Computed values

Within r²SCAN+U, chromium antimonate (CrSbO4) in Cmmm is found to have a V/N of 10.8 Å³/atom. HgP2 in P63/mmc was studied in optB86b-vdW, where its net magnetization equals 0.00 μB/atom. barium tetrafluoroborate (Ba(BF4)2) in C2/m was studied in rev-vdW-DF2, where its V/N equals 12.8 Å³/atom. Experimentally, it has a volume of 12.61 Å³/atom (200 K, diffraction). Zr3O in R-3c was studied in r²SCAN, where its formation energy from the elements equals -1.52 eV atom⁻¹. Within PBEsol, ditantalum silicide (Ta2Si) in I4/mcm is found to have an electrical resistivity of a square nanowire 8 nm wide at 300 K (with SOC) of 46.2 uOhm cm. Within r²SCAN, Tb2SeS2 in Pnma (temperature: 300) is found to have a largest eigenvalue of κ_lat (r2SCAN, phonon BTE, T = 300 K) of 4.47 W m⁻¹ K⁻¹, a Tr(κ_L)/3 of the isotopically pure material at 300 K (BTE, r2SCAN functional) of 3.41 W m⁻¹ K⁻¹, a four-phonon contribution to the total scattering rate of heat-carrying phonons at 300 K (BTE, r2SCAN) of 4.9 %, a Λ_50 at 300 K (phonon BTE, r2SCAN) of 24.1 nm, a lattice thermal conductivity along the a axis at 300 K from the Boltzmann transport equation with r2SCAN of 2.93 W m⁻¹ K⁻¹ and a lattice thermal conductivity along the b axis at 300 K (BTE, r2SCAN) of 4.47 W m⁻¹ K⁻¹. Ga2MgSiN4 in Pmn21 was studied in r²SCAN, where its high-frequency dielectric constant ε_∞ (r2SCAN) equals 4.70. Within r²SCAN, Sc4S3 in Cmmm is found to have a r2SCAN electron-phonon resistivity at 300 K in the lowest-resistivity direction, including any SOC correction of 38.34 uOhm cm. Mg2GeS4 in Pnma was studied in HSE06, where its calculated bandgap equals 3.46 eV. The (110) facet of OsV in Pm-3m was studied in r²SCAN, where its electron work function equals 4.78 eV. Within r²SCAN, Li8TiS6 in P63cm is found to have a largest eigenvalue of κ_lat (r2SCAN, phonon BTE, T = 300 K) of 3.89 W m⁻¹ K⁻¹. Within r²SCAN, Sc2GeTe4 in C2/m is found to have a mass density of 5.33 g/cc, a formation energy with respect to competing phases of 49 meV per atom and an E_coh of 4.00 eV atom⁻¹. A15 V3Ge in Pm-3n (element: Ge, hole: whole) was studied in r²SCAN, with a whole hole (remark: may be 1 to 2 eV off in a magnet with no gap), where its Ge K-edge energy at the first inflection point (full core hole) equals 11121.5 eV, its Ge K-edge first-peak energy with a full core hole equals 11128.5 eV and its position of the germanium K-edge absorption maximum in the full core-hole (FCH) approximation equals 11128.5 eV. ZnAlCrO4 in P4122 (temperature: 300) was studied in Boltzmann equation in r²SCAN+U (remark: without scattering by spins), where its average lattice thermal conductivity at 300 K (r2SCAN+U) equals 30.71 W m⁻¹ K⁻¹, its lattice thermal conductivity along the least conductive direction at 300 K (BTE, r2SCAN+U) equals 30.55 W m⁻¹ K⁻¹ and its lattice thermal conductivity anisotropy κ_max/κ_min at 300 K (r2SCAN+U, BTE) equals 1.01. Within PBEsol, B2 nickel monoaluminide in Pm-3m is found to have a net magnetization of 0.00 μB/atom. In2ZnTeS3 in P2/m was studied in AMSET without the carriers' screening of phonons (r²SCAN's bands fitted to HSE06's, with spin-orbit coupling), where its POP share of the total electron scattering rate at 600 K (pure crystal) equals 97 %, its n-type power factor anisotropy at 600 K (AMSET, best-axis peak over worst-axis value at the same doping) equals 9.5, its maximum n-type power factor along the best axis at 600 K (AMSET) equals 11.8 μW/(cm K²), its AMSET n-type conductivity at 600 K for n = 10¹⁹ cm⁻³ equals 62 S/cm and its electron mobility at n = 10¹⁹ cm⁻³ and 600 K (AMSET) equals 39 cm²/Vs.